| Formula | Symmetry | System | measured | Method | Remark | Result |
|---|---|---|---|---|---|---|
| trigonal molybdenum tin silicide MoSnSi | P3_212 | -3% biaxial strain in the (0001) plane | - | r²SCAN+D3(BJ) | - | lowest optical phonon frequency at Γ (imaginary shown as negative) 106.1 cm-1 |
| monoclinic barium strontium niobium oxide BaSrNb4O12 | P2/m | - | - | PBEsol | - | mean distance between the niobium site and the 6 closest atoms 1.980 Å |
| CoPt3Si4 | Pm | - | - | PBEsol | - | volume per atom 13.9 Å3/atom |
| monoclinic hafnium chloride HfCl4 | P2/c | -0.5% uniaxial strain along [001] | - | PBE+D3(BJ) | - | energy difference ΔE with respect to the unstrained lattice 0.183 meV atom⁻¹; tension-positive uniaxial stress -0.175 GPa |
| TaSi3C4 | P3m1 | -1.6% uniaxial strain along [0001] | - | PBE | - | electronic DOS in a window of about ±0.2 eV centered on the Fermi energy 0.323 states/eV per atom |
| lonsdaleite Ge | - | started as lonsdaleite | Ge (Fd-3m): volume = 22.64 Å³/atom (298 K, diffraction) | r2SCAN | - | volume per atom 22.9 Å3/atom |
| orthorhombic tantalum molybdenum nitride TaMoN2 | Pmm2 | on the lattice of TaNbN2 | - | r2SCAN | - | electronic DOS in a window of about ±0.2 eV centered on the Fermi energy 0.403 states/eV per atom; mean Fermi speed 4.264 10⁵ m/s |
| double perovskite Cs2InBiBr6 | - | - | - | PBEsol | - | volume per atom 39.6 Å3/atom |
| Sc3In2N5 | R-3m | +2% uniaxial strain along [0001] | - | vdW-DF-C09 | - | electron band mass 0.35 mₑ |
| ScGaN2 | P3m1 | - | - | PW91 | - | volume per atom 13.3 Å3/atom |
| tetragonal barium tantalum ruthenium oxide Ba2TaRuO6 | P4/mmm | -3% uniaxial strain along [100] | - | PBEsol | doubtful | energy difference ΔE with respect to the unstrained lattice 10.87 meV atom⁻¹; tension-positive uniaxial stress -8.434 GPa |
| orthorhombic lithium tantalum niobium oxide Li2TaNbO6 | Pmm2 | - | - | PBE | - | Hill shear modulus 62.69 GPa; VRH Young's modulus 159.9 GPa; Poisson's ratio (Voigt–Reuss–Hill average) 0.275; longitudinal wave velocity of the polycrystalline aggregate 6.360 km s⁻¹; polycrystalline shear wave velocity 3.541 km s⁻¹ |
| rhombohedral RbBe2BO3F2 | R32 | on the lattice of KBe2BO3F2 | - | PBE | - | static dielectric constant 4.9 |
| Co3Pd3Sb2 | P4mm | on the lattice of Co3Ni3Sb2 | - | LDA | - | electronic DOS in a window of about ±0.2 eV centered on the Fermi energy 0.685 states/eV per atom; spin polarisation in the vicinity of the Fermi level -9.07 %; highest spin magnetic moment among all atomic sites 0.380 μ_B |
| trigonal hafnium zirconium titanium nitride HfZrTiN3 | P3m1 | +3% biaxial strain in the (0001) plane | - | PBEsol | - | cell length a 3.230 Å; unit cell dimension c 7.455 Å; ρ 8.865 g/cm³; mean nearest-neighbor separation 2.219 Å; shortest Ti–X distance (X in the first shell) 2.175 Å; first-shell Ti bond distance (max.) 2.226 Å |
| monoclinic yttrium aluminum copper oxide YAl2Cu3O6 | C2/m | - | - | LDA | - | electron band mass 0.66 mₑ |
| orthorhombic strontium titanium oxide SrTiO3 | Amm2 | - | SrTiO3 (Pm-3m): volume = 11.91 Å³/atom (diffraction) | PBE | - | volume per atom 12.3 Å3/atom |
| NiAs-type TiSb | - | +2% uniaxial strain along [0001] | - | PBEsol | - | electronic DOS in a window of about ±0.2 eV centered on the Fermi energy 0.946 states/eV per atom; mean Fermi speed 2.525 10⁵ m/s; energy difference ΔE with respect to the unstrained lattice 1.653 meV atom⁻¹; tension-positive uniaxial stress 1.328 GPa |
| triclinic AlBP2 | P1 | P1 order | - | PBE | doubtful: it includes the strain energy of another functional's geometry | E − E(P3m1 ordering) -41.97 meV atom⁻¹ |
| tetragonal barium yttrium lithium oxide BaYLi2O5 | P4/mmm | - | - | MACE-MPA-0 (machine-learned potential) | doubtful: it relaxed to a cell whose proportions differ from the given one's by over 8% | formation energy per atom -2.12 eV atom⁻¹ |
| Ir2ZnSi2 | P-3m1 | +1% biaxial strain in the (0001) plane | - | PBE | - | volume per atom 15.1 Å3/atom |
| rhombohedral platinum nickel selenide Pt3NiSe4 | R3m | - | - | PBE | - | electronic DOS in a window of about ±0.2 eV centered on the Fermi energy 0.562 states/eV per atom |
| orthorhombic titanium tungsten oxide TiWO5 | Amm2 | - | - | PW91 | - | electronic DOS in a window of about ±0.2 eV centered on the Fermi energy 0.090 states/eV per atom |
| alpha-Sn | - | - | volume = 34.19 Å³/atom (diffraction) | r²SCAN+SOC | - | volume per atom 35.4 Å3/atom |